Sn3Se2Te in I4/mmm
functional: PBEsol
remark: without LO-TO splitting
ω_max(Γ): 109 cm-1

SnSi5 in P3m1, -2.4% biaxial strain in the (0001) plane
functional: PBEsol
remark: without LO-TO splitting
ω_max(Γ): 487 cm-1

MoRuSi in F-43m, lattice fixed to that of MoCoSi
functional: r²SCAN
remark: without LO-TO splitting
ω_max(Γ): 398 cm-1

TiTaNbC3 in I4mm
functional: SevenNet-l3i5 (machine-learned potential)
remark: without LO-TO splitting
ω_max(Γ): 720 cm-1

zinc blende CuBr, ε_biax = +3% in the (001) plane, all other strains zero
functional: rev-vdW-DF2
remark: without LO-TO splitting
ω_max(Γ): 108 cm-1
measured: unstrained CuBr (F-43m): highest zone-centre phonon = 138 cm⁻¹ (single crystal, 80 K, Raman)

FeCo2Ni in P4mm
functional: EAM (force field)
remark: without LO-TO splitting
ω_max(Γ): 312 cm-1

BiSbTe3 in Immm
functional: MACE-MPA-0 (machine-learned potential)
remark: without LO-TO splitting
ω_max(Γ): 130 cm-1
measured: BiSbTe3 (alloy, R-3m): highest zone-centre phonon = 155.5 cm⁻¹ (Raman)

Sc5In2N7 in C2/m
functional: PET-OMat-S (machine-learned potential)
remark: without LO-TO splitting
ω_max(Γ): 591 cm-1

MoSSe in P3m1
functional: rev-vdW-DF2
remark: without LO-TO splitting
ω_max(Γ): 377 cm-1
measured: MoSSe (Janus 2H-type monolayer, P3m1): highest zone-centre phonon = 441 cm⁻¹ (monolayer, 298 K, Raman)

Pb2GaNbO6 in Amm2
functional: r²SCAN
remark: without LO-TO splitting
ω_max(Γ): 705 cm-1

MgCoO2 in Pmn2_1
functional: PET-OMat-S (machine-learned potential)
remark: without LO-TO splitting
ω_max(Γ): 523 cm-1

RuCoPdNi in Pmmm
functional: PET-OMat-S (machine-learned potential)
remark: without LO-TO splitting
ω_max(Γ): 235 cm-1

Hf2Zr2C3N in R3m
functional: PET-MAD-S 1.6 (machine-learned potential)
remark: without LO-TO splitting
ω_max(Γ): 648 cm-1

ordered Ge0.25Si0.75 in Pmn2_1, (001) plane strained biaxially by -1.5%
functional: PBEsol
remark: without LO-TO splitting
ω_max(Γ): 505 cm-1
measured: Ge0.25Si0.75 (diamond-type random alloy, Fd-3m): highest zone-centre phonon = 502 cm⁻¹ (film, 300 K, Raman scattering)

hexagonal La2O3 in P-3m1
functional: PBEsol
remark: without LO-TO splitting
ω_max(Γ): 439 cm-1
measured: highest zone-centre phonon = 408 cm⁻¹ (single crystal, Raman spectroscopy)

ordered Hf0.5Ti0.5N in P4/mmm
functional: vdW-DF-cx
remark: without LO-TO splitting
ω_max(Γ): 586 cm-1

cubic PbTiO3 in Pm-3m
functional: r²SCAN
remark: without LO-TO splitting
ω_max(Γ): 483 cm-1
measured: PbTiO3 (tetragonal, P4mm): highest zone-centre phonon = 794 cm⁻¹ (single crystal, A1(LO3) mode, Raman)

AlGa2P2As in Imm2
functional: PBE
remark: without LO-TO splitting
ω_max(Γ): 411 cm-1

ordered Ga0.75Al0.25P in Amm2, (001) plane strained biaxially by -1.5%
functional: PBEsol
remark: without LO-TO splitting
ω_max(Γ): 443 cm-1

Pt3NiGeSi3 in Pm
functional: PBEsol
remark: without LO-TO splitting
ω_max(Γ): 391 cm-1

antiperovskite Sr3NSb in Pm-3m
functional: MACE-MPA-0 (machine-learned potential)
remark: without LO-TO splitting
ω_max(Γ): 198 cm-1

ordered Sn0.2Si0.8C in P3m1
functional: GFN1-xTB (tight binding)
remark: without LO-TO splitting
ω_max(Γ): 864 cm-1

rock salt TiC
functional: PBEsol
remark: without LO-TO splitting
ω_max(Γ): 540 cm-1

ordered Cd0.5Zn0.5S0.5Se0.5 in P3m1, pressure: 4 GPa
functional: PBE
remark: without LO-TO splitting
ω_max(Γ): 328 cm-1